[MACE-MPA-0 (machine-learned potential)] BiHfZr [I4mm]: elastic constant C44 = 67.12 GPa, Poisson's ratio (Hill average) = 0.272, longitudinal speed of sound in a polycrystal = 3.985 km/s, transverse speed of sound in a polycrystal = 2.229 km/s, elastic Debye temperature = 260.3 K
[r²SCAN] Hf2NbSi8Ti [C222], Sc-for-Hf substitution (Sc_Hf), 1 out of 8: substitution energy = 0.44 eV
[GGA-PBEsol] AlFe3V2, (101) slab, ~11 Å slab cut parallel to {310} of the cubic parent structure, with Ni occupying the outermost Fe sites (remark: doubtful): density of states within about 0.2 eV of the Fermi level = 0.882 states/eV per atom, spin polarisation near the Fermi level = 10.26 %, largest spin moment on one atom = 0.846 μB
[GGA-PBEsol] NbSb4V(010) surface [Cm], 3.6 Å thick film: density of states within about 0.2 eV of the Fermi level = 0.799 states/eV per atom, spin polarisation near the Fermi level = 20.50 %, largest spin moment on one atom = 1.420 μB
[vdW-DF2] CsI4MgRb [I4mm]: volume = 47.7 Å³ per atom
[r²SCAN+SOC] Cu2Ta3 [I4/mmm], neutral vacancy on the Ta sublattice (V_Ta) (9-fold site), 25 atoms per supercell: density of states within about 0.4 eV of the Fermi level = 0.645 states/eV per atom
[r²SCAN] AgCdCuSe4Si [I-4], Ga-for-Cd substitution (Ga_Cd), 1 out of 4: theoretical gap between filled and empty levels = 0.000 eV
[SG4] Ga3N2Y7 [P2/m]: density of states within about 0.4 eV of the Fermi level = 0.455 states/eV per atom
[r²SCAN] BeCd4S4Se [P1]: mean distance from S to its nearest neighbour = 2.229 Å
[r²SCAN+D3(BJ)] HfSnS4 [P21/m], sheet, 2 layers: electron affinity = 5.24 eV
[optPBE-vdW] CsCuSe3U [Cmcm], neutral Cu-on-U antisite (Cu_U), 36-atom supercell, elemental reference states (remark: doubtful: it includes the strain energy of another functional's geometry): formation energy = 3.38 eV
[HSE] Au2In4Mg3 [C2/m]: volume = 22.7 Å³ per atom
[HSE] Sc2ZrCoCu2Al3 [Amm2], (010) surface, 5.7 Å film (remark: doubtful: it includes the strain energy of another functional's geometry): surface energy = 1.57 J/m²
[PBEsol+SOC] MnIr3 [P63/mmc] (remark: not the ground state): density of states within about 0.4 eV of the Fermi level = 1.060 states/eV per atom, largest spin moment on one atom = 2.279 μB, largest orbital moment on one atom, in size = 0.152 μB
[r²SCAN] Al3Ir2La(110) surface [Cmcm], 18.5 Å thick film: theoretical band gap = 0.00 eV
[GGA-PBEsol] chalcopyrite copper indium telluride, Sb-for-Cu substitution (Sb_Cu), 1 out of 8 (remark: doubtful): net spin moment of the cell = 0.368 μB, largest spin moment on one atom = 0.038 μB
[BLYP] CdPb2SeTe2 [P3m1]: hole mass (harmonic mean over directions) = 0.634 m_e
[EAM (force field)] Ag3Al2Cu3Ni2 [Pm]: shear modulus (Hill average) = 29.18 GPa, Young's modulus (Hill average) = 80.58 GPa, highest zone-centre vibration of the computed cell = 329.8 cm⁻¹, energy of mixing from NiCu3Al and NiAg3Al in the R3m structure = 20.03 meV/atom, Poisson's ratio (Hill average) = 0.381, longitudinal speed of sound in a polycrystal = 4.395 km/s
[r²SCAN] HfTiZrNi4Si4 [Imm2]: formation energy = -0.88 eV per atom
[GGA-PBEsol] RbS2Sc [R3m]: volume = 23.6 Å³ per atom; vs lab value: RbS2Sc (R-3m): volume = 23.98 Å³/atom (293 K, diffraction)
[r²SCAN+D3(BJ)] Ca7CuPt2O12 [C2], Cl substituting for O (site 3 of 6), 1 in 24: net spin moment of the cell = 1 μB, largest spin moment on one atom = 0.624 μB
[r²SCAN+rVV10] Mo3O12W [Cm]: density = 5.612 g/cm³, mean distance to the nearest neighbour = 1.767 Å, lattice constant a = 7.732 Å, lattice constant b = 7.406 Å, lattice constant c = 7.203 Å, β of the conventional cell = 107.8 °
[TM] Ba5O15Ta4 [P-3m1]: theoretical widest gap near the Fermi level = 3.261 eV, theoretical gap between filled and empty levels = 3.261 eV; vs lab value: band gap = 3.98 eV (powder, UV-vis diffuse reflectance)
[HISS] CdHg2Te3 [Cc], (010) surface, 13.8 Å film: theoretical band gap = 1.41 eV